Q: What does r2SCAN give for Mg substituting for Ag in TiMo5IrAg in Pmm2 (1 in 4)?
A: The lattice constant a is 4.998 Å, the lattice constant b is 5.016 Å, the lattice constant c is 4.977 Å, the mean distance from the doped site to its 12 nearest neighbours is 2.787 Å and the change in volume per atom is -0.127 %.

Q: What does r2SCAN give for W incorporated on the Nb sublattice (site 1 of 3) in monoclinic Ta5Nb3C4 in Cm (11.1% W)?
A: The lattice constant a is 11.26 Å, the lattice constant b is 3.115 Å, the lattice constant c is 10.79 Å, the mean distance from the doped site to its 3 nearest neighbours is 2.141 Å and the change in volume per atom is -0.553 %.

Task: estimate the r2SCAN result for orthorhombic Ti3ZnO in Cmcm.
Answer: lattice constant a 3.077 Å, lattice constant b 10.46 Å and lattice constant c 8.323 Å

Task: estimate the PBEsol result for tetragonal Fe2Ir4GaAl in P4/mmm.
Answer: lattice constant a 4.228 Å and lattice constant c 5.981 Å

Q: What does r2SCAN+rVV10 give for 4Hb-tantalum diselenide in P63/mmc?
A: The lattice constant a is 3.470 Å and the lattice constant c is 25.27 Å.
Experiment gives it a = 3.455, c = 25.149 Å (diffraction).

Q: What does r2SCAN give for As incorporated on the Bi sublattice in trirutile MgBi2O6 (12.5% As)?
A: The lattice constant a is 4.799 Å, the lattice constant c is 9.614 Å, the mean distance from the doped site to its 6 nearest neighbours is 1.884 Å and the change in volume per atom is -3.258 %.

Task: estimate the r2SCAN result for Co incorporated on the Al sublattice in beta-nickel monoaluminide (1 in 16).
Answer: lattice constant a 2.860 Å, mean distance from the doped site to its 8 nearest neighbours 2.475 Å and change in volume per atom -0.365 %

Task: estimate the r2SCAN result for orthorhombic Ni5Al3 in Cmmm.
Answer: lattice constant a 6.592 Å, lattice constant b 7.388 Å and lattice constant c 3.725 Å

Task: estimate the PBEsol result for a slab model of the (110) surface of Nb3Au2 (about 10 Å thick).
Answer: lattice constant a 4.771 Å, lattice constant b 15.16 Å, mean distance to the nearest neighbour 2.746 Å and height between the outermost atoms 7.267 Å

Q: What does r2SCAN give for Sn substituting for Zn (site 1 of 3) in Ca2Zn4InGa3 in C222 (1 in 12)?
A: The lattice constant a is 5.985 Å, the lattice constant b is 6.005 Å, the lattice constant c is 11.15 Å, the mean distance from the doped site to its 4 nearest neighbours is 2.717 Å and the change in volume per atom is 1.860 %.

Task: estimate the r2SCAN result for Al incorporated on the Pb sublattice in tetragonal La2Pd2Pb in P4/mbm (1 in 6).
Answer: lattice constant a 7.977 Å, lattice constant c 3.946 Å, mean distance from the doped site to its 14 nearest neighbours 3.409 Å and change in volume per atom -0.804 %

Task: estimate the r2SCAN result for orthorhombic Mg3Au2Zn2 in Cmmm.
Answer: lattice constant a 4.066 Å, lattice constant b 19.10 Å, lattice constant c 3.085 Å, density 8.287 g/cm³, mean distance to the nearest neighbour 2.671 Å and shortest distance between two atoms 2.437 Å